First-principles data

According to rev-vdW-DF2, CuSn3O4 (space group P4mm, tetragonal) (+1% equibiaxial strain in (001)) has a DOS within ~0.2 eV of E_F of 0.225 states/eV per atom, an E(ε) − E(0) of 1.809 meV atom⁻¹ and a mean in-plane stress σ_∥ (positive = tensile) of 1.829 GPa.
According to DFT (PBEsol), a sheet of SbVTe4 (+3% uniaxial strain in its plane, at right angles to a shortest lattice vector) has a DOS within ~0.2 eV of E_F of 0.509 states/eV per atom, a spin polarization near E_F of 31.95 % and a largest single-site spin moment (m_max) of 1.207 μ_B.
According to DFT (PBEsol), Au4Ag (space group C2/m) (+1.5% uniaxial strain along [010], other dimensions held) has a DOS within ~0.2 eV of E_F of 0.273 states/eV per atom, an E(ε) − E(0) of 2.215 meV atom⁻¹ and a longitudinal stress in uniaxial tension (+) or compression (−) of 2.753 GPa.
At the rev-vdW-DF2 level, Mg2Mn2SSeTe2 (space group P4mm) (remark: not the ground state) shows a DOS within ~0.2 eV of E_F of 0.285 states/eV per atom, a spin polarization near E_F of -24.88 % and a largest single-site spin moment (m_max) of 4.282 μ_B.
At the DFT-LDA level, a two-dimensional (2D) nanosheet of YCI (+1.2% in-plane biaxial strain) shows a DOS within ~0.2 eV of E_F of 0.284 states/eV per atom, an E(ε) − E(0) of 1.354 meV atom⁻¹ and a mean normal membrane stress (tension positive) of 1.207 N/m.
According to WC, Cr3Si-type Mo3Si has a DOS within ~0.2 eV of E_F of 0.499 states/eV per atom.
At the DFT-LDA level, LaMnSi2 (space group Cmcm, orthorhombic) (-3% equibiaxial strain in (100)) shows a DOS within ~0.2 eV of E_F of 0.594 states/eV per atom, a spin polarization near E_F of -22.79 % and a largest single-site spin moment (m_max) of 1.510 μ_B. In experiments on unstrained LaMnSi2 (TbFeSi2 type, Cmcm), the ordered moment is 2.07 μB (for Mn, neutron diffraction).
At the DFT-LDA level, TiTaNb2N4 (space group P3m1, trigonal) (at the lattice parameters of ZrTaNb2N4) shows a DOS within ~0.2 eV of E_F of 0.280 states/eV per atom.
According to DFT (PBEsol), TiMoPt3Co3 (space group P-4m2, tetragonal) has a DOS within ~0.2 eV of E_F of 0.750 states/eV per atom, a spin polarization near E_F of -17.49 % and a largest single-site spin moment (m_max) of 0.751 μ_B.
According to DFT-LDA, Ni3In2Sb2 (space group C2/m, monoclinic) (strained +4.5% in shear between [100] and [010]) has a DOS within ~0.2 eV of E_F of 0.495 states/eV per atom.
At the r2SCAN meta-GGA level, Mn2AlB2 MAB phase shows a DOS within ~0.2 eV of E_F of 0.326 states/eV per atom, a spin polarization near E_F of 64.14 % and a largest single-site spin moment (m_max) of 0.542 μ_B. In experiments on it, the ordered moment is 0.71 μB (for Mn, 1.6 K, neutron powder diffraction).
According to DFT (PBE), HgZn2Sn (space group F-43m, cubic) (at 2 GPa) (remark: doubtful) has a DOS within ~0.2 eV of E_F of 0.362 states/eV per atom.
According to WC, NiCu3 (space group Cmmm) (at 4.5 GPa) has a DOS within ~0.2 eV of E_F of 0.500 states/eV per atom and an avg. Fermi velocity v_F of 5.544 10⁵ m/s.
At the r2SCAN meta-GGA level, a two-dimensional (2D) nanosheet of ZrTe2 shows a DOS within ~0.2 eV of E_F of 0.232 states/eV per atom.
At the r²SCAN+rVV10 level, Fe2Co3Ag3 (space group P4mm) shows a DOS within ~0.2 eV of E_F of 0.629 states/eV per atom and a largest single-site spin moment (m_max) of 3.133 μ_B.
At the DFT (PBEsol) level, CaMnBi2 (space group P4/nmm, tetragonal) (remark: not the ground state) shows a DOS within ~0.2 eV of E_F of 0.680 states/eV per atom, a spin polarization near E_F of -18.26 % and a largest single-site spin moment (m_max) of 3.654 μ_B. Experiment gives it an ordered moment of 3.68 μB (single crystal, for Mn, 50 K, single-crystal neutron diffraction).
According to DFT (PBEsol), Ta2NbTiC3 (space group R3m) (at 10 GPa) has a DOS within ~0.2 eV of E_F of 0.430 states/eV per atom.
At the rSCAN level, Ti (space group P6/mmm) shows a DOS within ~0.2 eV of E_F of 0.810 states/eV per atom and an avg. Fermi velocity v_F of 2.396 10⁵ m/s.
At the DFT (PBEsol) level, HfZrC2 (space group R-3m) (+4.5% shear strain between [1-100] and [0001]) shows a DOS within ~0.2 eV of E_F of 0.144 states/eV per atom, an E(ε) − E(0) of 15.67 meV atom⁻¹ and a tangential stress of 9.006 GPa.
According to DFT (PBEsol), CuSn (space group R-3m) has a DOS within ~0.2 eV of E_F of 0.358 states/eV per atom and an avg. Fermi velocity v_F of 12.13 10⁵ m/s.
According to DFT (PBEsol), SmLa (space group R-3m) has a DOS within ~0.2 eV of E_F of 4.552 states/eV per atom, an avg. Fermi velocity v_F of 1.085 10⁵ m/s, a spin polarization near E_F of 70.68 %, a largest single-site spin moment (m_max) of 5.605 μ_B and a structural energy difference relative to the P4/mmm form of -16.42 meV atom⁻¹.
According to RPBE, InGa2N2As (space group P3m1, trigonal) has a DOS within ~0.2 eV of E_F of 0.086 states/eV per atom.
At the revTPSS level, Ru3Ni2 (space group P4/mmm, tetragonal) shows a DOS within ~0.2 eV of E_F of 1.350 states/eV per atom.
According to rSCAN, Zr2VRu3Si3 (space group Amm2, orthorhombic) (+2% equibiaxial strain in (001)) has a DOS within ~0.2 eV of E_F of 0.500 states/eV per atom, a spin polarization near E_F of 30.89 % and a largest single-site spin moment (m_max) of 1.612 μ_B.
At the WC level, VMoSiN (space group R3m) (at 1.5 GPa) shows a DOS within ~0.2 eV of E_F of 0.669 states/eV per atom and an avg. Fermi velocity v_F of 3.279 10⁵ m/s.
At the r²SCAN+rVV10 level, NbMoRh6 (space group P-6m2) shows a DOS within ~0.2 eV of E_F of 0.686 states/eV per atom.
According to DFT (PBE), Li2InAl (space group Fm-3m, cubic) has a DOS within ~0.2 eV of E_F of 0.303 states/eV per atom, an avg. Fermi velocity v_F of 11.38 10⁵ m/s, an arithmetic mean of the Voigt and Reuss shear moduli of 20.27 GPa, a Hill-averaged Young's modulus of 51.63 GPa, a c11 of 44.11 GPa and a c12 of 34.90 GPa.
At the DFT (PBEsol) level, TaVSe2 (space group R-3m, rhombohedral) (at the lattice parameters of TaVS2) shows a DOS within ~0.2 eV of E_F of 1.023 states/eV per atom and an avg. Fermi velocity v_F of 3.579 10⁵ m/s.
According to LAK, Ti4TaC5 (space group R-3m) has a DOS within ~0.2 eV of E_F of 0.192 states/eV per atom.
According to optB88-vdW, WNbS2Se2 (space group P3m1, trigonal) has a DOS within ~0.2 eV of E_F of 0.504 states/eV per atom, an arithmetic mean of the Voigt and Reuss shear moduli of 29.67 GPa, a Hill-averaged Young's modulus of 75.00 GPa, a c11 of 180.6 GPa, a c12 of 52.60 GPa and a c13 of 11.42 GPa.
According to DFT (PBEsol), Bi (space group P4/nmm, tetragonal) (at 1.5 GPa) has a DOS within ~0.2 eV of E_F of 0.545 states/eV per atom.
At the r2SCAN meta-GGA level, Na2VF6 (space group P-3m1, trigonal) shows a DOS within ~0.2 eV of E_F of 0.578 states/eV per atom, a spin polarization near E_F of 100 % and a largest single-site spin moment (m_max) of 0.992 μ_B.